First-principles data

r2SCAN+rVV10 run on Magnéli phase O7V4 finished: P-wave velocity = 8.39 km/s, transverse sound velocity v_t = 4.29 km/s, Θ_D = 662 K; vs expt.: Debye temperature 729 K
HSE06 hybrid DFT run on strontianite (CO3Sr) (Pnma) finished: calculated bandgap = 6.5 eV
r2SCAN+D3 run on L12 AlZr3 finished: bulk modulus B = 105 GPa
r2SCAN+D3 run on Na2O12Se4Zn3 (C2/c) finished: volume per atom = 14 Å3/atom; vs expt.: volume 14.16 Å³/atom (293 K, diffraction)
CAM-B3LYP run on chalcopyrite As2GeZn (I-42d), r²SCAN-relaxed geometry finished: calculated smallest valence-to-conduction band separation at the same k-point = 3.18 eV; vs expt.: band gap 1.15 eV (chalcopyrite, 300 K)
r2SCAN meta-GGA run on S2Zn (Pa-3) finished: unit cell dimension a = 5.949 Å; vs expt.: a = 5.954 Å
PET-OMat (a learned potential that was trained on PBE), at its own relaxed structure and not DFT's run on AlB2-type Si2Th finished: formation energy from the elements = -0.6 eV atom⁻¹; vs expt.: formation enthalpy -174.1 kJ/mol (hexagonal, 298 K)
HSE06 hybrid DFT run on B2CuO4 (I-42d) finished: formation energy from the elements = -2.1 eV atom⁻¹
AM05 run on rocksalt AsYb finished: bulk modulus B = 63 GPa; vs expt.: bulk modulus 85 GPa (295 K, synchrotron powder X-ray diffraction under pressure)
r2SCAN0 run on gamma-Si3N4 (Fd-3m) finished: unit cell dimension a = 7.682 Å; vs expt.: a = 7.8 Å (γ, powder, X-ray diffraction)
r2SCAN meta-GGA run on rocksalt IRb (Fm-3m), at the r2SCAN+D4 geometry finished: ε_∞ = 2.66; vs expt.: electronic permittivity 2.7 (rock salt)
DFT (PBEsol) run on tetragonal KO2 finished: volume per atom = 16 Å3/atom; vs expt.: volume 18.16 Å³/atom (diffraction)
HSE06 hybrid DFT run on NiWO4 (P2/c) finished: low-frequency dielectric constant = 15; vs expt.: static permittivity 13.3 (wolframite, ceramic, microwave frequency)
AM05 run on BaO11V6 (P63/mmc) finished: V spin moment = 1.09 Bohr magnetons
HSE06+D3 run on orthorhombic I (Cmce) finished: Θ_D = 132 K; vs expt.: Debye temperature 105 K (calorimetric, fit at T near theta/2)
vdW-DF2 run on InSb2Se4Br (C2/m) finished: volume per atom = 32 Å3/atom; vs expt.: volume 27.35 Å³/atom (293 K, diffraction)